DFT results

- Al$_5$InPAs$_5$ [Cm]: MACE-MPA-0 (machine-learned potential) bulk modulus K 78 GPa
- AgCuNiPd [Cm]: SevenNet-l3i5 (machine-learned potential) bulk modulus K 142 GPa
- Hg5Se2Te3 [I-4m2]: DFT-LDA bulk modulus K 50 GPa
- cubic SnCsBr$_3$ [Pm$\bar{3}$m]: PBEsol+D3(BJ) (remark: doubtful: differences from other cells or methods may come from unequal k-meshes, smearings or other settings) bulk modulus K 23 GPa
- GaAl$_3$Sr [Cmmm]: PET-OMat-S (machine-learned potential) bulk modulus K 53 GPa
- rock-salt ZrN [Fm-3m], at 10 GPa: DFT (PBE) bulk modulus K 293 GPa; vs measured: ZrN (Fm-3m) at ambient pressure: bulk modulus 216 GPa (single crystal, from measured single-crystal elastic constants)
- Al$_7$CuW$_2$Ta [Cm]: PET-OMAD-S (machine-learned potential) bulk modulus K 148 GPa
- B2 MoW, starting model isostructural with CsCl: PET-OMat-S (machine-learned potential) bulk modulus K 273 GPa